Computed values

Crystal & Space group & System & Method & Remark & Result & lab value \\
\hline
Sn$_{2}$TiS$_{3}$Se$_{3}$ & No. 156 & uniaxial [1-100] strain of -0.8% & PBE+D3(BJ) & doubtful: the cells may differ in a second way, such as a distortion that only some of them made, so their differences needn't come from the stated change & average nearest-neighbour interatomic distance 2.565 Å; distance from titanium to the closest atom in its first coordination shell 2.434 Å; d$_{max}$ from Ti to its first coordination shell 2.633 Å & - \\
Ga$_{4}$C & No. 215 & at p = 6 GPa & DFT-r2SCAN & - & a-axis length 4.197 Å; density 6.533 g/cm³; average nearest-neighbour interatomic distance 2.011 Å; distance from gallium to the closest atom in its first coordination shell 2.011 Å; d$_{max}$ from Ga to its first coordination shell 2.011 Å; volume change -6.761 % & - \\
MgSiO$_{3}$ (magnesium metasilicate) & No. 155 & - & rigid-ion Morse (force field) & without LO-TO splitting & highest Γ-point phonon frequency 914 cm^-1 & MgSiO3 (R-3): highest zone-centre phonon 802 cm⁻¹ (powder, 293 K, Raman spectroscopy) \\
SnSi2Ge3 & I-4m2 & -3% biaxial strain in the (001) plane & DFT-PBE & doubtful & E$_{strain}$ 17.40 meV atom⁻¹ & - \\